Ce3Ni2Si8 (Cmmm): theory against experiment

Volume: calculated: DFT (PBE) 17.25 Å³/atom; r2SCAN meta-GGA 17.46 Å³/atom | expt.: 17.04 Å³/atom (diffraction)